Within GGA-PBEsol, Al5InN6 (P4/mmm) is found to have an electron effective mass of 0.40 electron masses.
Within WC, BaNiS₂ (P4/nmm) is found to have a volume of 21 Å³ per atom. When BaNiS2 (P4/nmm) is measured, the volume is 21.82 Å³/atom (diffraction).